Computed values

Experiment gives PbTe (Fm-3m) a shear modulus of 21.1 GPa (300 K, from measured sound speeds, ultrasonic pulse-echo), a Young's modulus of 58 GPa, a C11 of 107.5 GPa (single crystal), a C12 of 7 GPa (single crystal, 300 K) and a C44 of 13.43 GPa (single crystal, 303.2 K). We ran GGA-PBEsol on rock-salt lead telluride and found that its shear modulus (VRH average) is 27.55 GPa, its polycrystalline Young's modulus (Hill) is 68.67 GPa, its elastic constant C11 is 126.6 GPa, its elastic constant C12 is 4.33 GPa and its elastic constant C44 is 15.08 GPa.

In the lab, GaAs (F-43m) at ambient pressure shows a volume of 22.59 Å³/atom (diffraction). When cubic gallium arsenide (P = 2 GPa) is calculated with r2SCAN+rVV10, the average volume per atom is 22.0 Å³ per atom.

We ran GGA-PBEsol on rock-salt calcium selenide and found that its harmonic mean of the directional hole effective masses is 0.377 m_e, its shear modulus (VRH average) is 34.87 GPa, its polycrystalline Young's modulus (Hill) is 85.58 GPa, its elastic constant C11 is 118.9 GPa and its elastic constant C12 is 18.98 GPa.

We ran GFN1-xTB (tight binding) on alpha-Ti [P63/mmc] (-2.4% biaxial strain in the (0001) plane) and found that its E_strained − E_unstrained is 17.77 meV/atom and its average in-plane normal stress (+ tensile, − compressive) is -7.120 GPa.

When MgCO3 (R-3c) is measured, the thermal conductivity is 7.95 W/(m K) (polycrystal, 99% dense, 308 K, measured on a machined disk), the thermal conductivity is 7.32 W/(m K) (polycrystal, 99% dense, 308 K, steady state) and the thermal conductivity is 5.83 W/(m K) (magnesite, polycrystal, 298 K). We ran PET-MAD-S 1.6 (machine-learned potential) on magnesite (MgCO3) [R-3c] and found that its isotropic average of the lattice thermal conductivity tensor at 300 K is 16.71 W m⁻¹ K⁻¹, its in-plane (⊥ c) lattice thermal conductivity at 300 K is 16.47 W m⁻¹ K⁻¹, its lattice contribution to the c-axis thermal conductivity at 300 K is 17.17 W m⁻¹ K⁻¹ and its isotropic average of the lattice thermal conductivity tensor at 300 K in the absence of isotopic disorder is 17.12 W m⁻¹ K⁻¹.

When cubic lead magnesium tungstate [Fm-3m] (fixed Ba2MgWO6 cell) is calculated with r²SCAN, the electron band mass is 1.05 m_e.

When orthorhombic ordered In0.5Al0.5P0.5As0.5 [Pmm2] is calculated with PBEsol+D3(BJ), the electron band mass is 0.10 m_e.

When Al2PSb [P-4m2] (at 2 GPa) is calculated with GGA-PBEsol, the harmonic mean of the directional hole effective masses is 0.243 m_e.

We ran HSE06@PBE on BeZnS2 [P3m1] (-1.5% biaxial strain in the (0001) plane) and found that its calculated Eg (direct) is 4.423 eV.

We ran GGA-PBEsol on D022 niobium trialuminide [I4/mmm] and found that its average volume per atom is 15.7 Å³ per atom.

Measurements on unstrained K (Im-3m) find a volume of 72.23 Å³/atom (78 K, diffraction). We ran PBE+D3(BJ) on bcc potassium ((110) plane strained biaxially by -1.6%) and found that its average volume per atom is 67.5 Å³ per atom.

When unstrained CdS (P63mc) is measured, the volume is 25.12 Å³/atom (diffraction). We ran GGA-PBEsol on wurtzite cadmium sulfide ((0001) plane strained biaxially by +1%) and found that its average volume per atom is 25.1 Å³ per atom.

We ran GGA-PBEsol on CsCl-type AuZn and found that its N(E) within ~0.2 eV of EF is 0.221 states/eV per atom.

Experiment gives CuScO2 (R-3m) a volume of 12.75 Å³/atom (diffraction). When rhombohedral copper scandium oxide is calculated with GGA-PBEsol, the average volume per atom is 12.5 Å³ per atom.

We ran PET-OMAD-S (machine-learned potential) on Li2CaPbO4 [I-42m] (remark: without LO-TO splitting) and found that its top zone-centre optical mode is 536 1/cm.

When cubic Mo3Ag intermetallic [Pm-3n] is calculated with PET-OMat-S (machine-learned potential), the minimum optical phonon frequency ω_min at the Γ point (imaginary modes negative) is 76.77 1/cm.

When tetragonal ordered AlP0.5As0.5 [P-4m2] ((001) in-plane biaxial strain of +2%, no out-of-plane cell relaxation) is calculated with PET-MAD-S 1.6 (machine-learned potential), the E_strained − E_unstrained is 8.577 meV/atom and the average in-plane normal stress (+ tensile, − compressive) is 3.048 GPa.

We ran PET-OMAD-S (machine-learned potential) on GaAlPSb [P3m1] and found that its shear modulus (VRH average) is 31.84 GPa, its polycrystalline Young's modulus (Hill) is 81.78 GPa, its elastic constant C11 is 109.4 GPa, its elastic constant C12 is 46.28 GPa, its elastic constant C13 is 32.11 GPa and its elastic constant C33 is 128.5 GPa.

We ran GGA-PBEsol on rhombohedral In2NAs [R3m] and found that its ab-plane ρ × λ is 42.14 10⁻¹⁶ Ω m² and its ρ0 × λ (∥ c) is 108.2 10⁻¹⁶ Ω m².

When InGaNAs [P3m1] is calculated with LDA (remark: doubtful), the mean Fermi speed is 4.643 10⁵ m/s.

When L12 TiPt3 [Pm-3m] is calculated with GGA-PBE, the mean Fermi speed is 2.646 10⁵ m/s.

As measured, Pb (Fm-3m) has a bulk modulus of 42 GPa (298 K). When Pb [Fm-3m] is calculated with GGA-PBEsol, the bulk elastic modulus is 48 GPa.

In the lab, GeO2 (P42/mnm) at ambient pressure shows a volume of 9.20 Å³/atom (diffraction). We ran PET-OMAD-S (machine-learned potential) on tetragonal germanium dioxide (P = 12 GPa) and found that its average volume per atom is 9.0 Å³ per atom.

Experimentally, W (Im-3m) has a volume of 15.85 Å³/atom (diffraction). When cubic tungsten [Im-3m] is calculated with spline MEAM (force field), the average volume per atom is 16.2 Å³ per atom.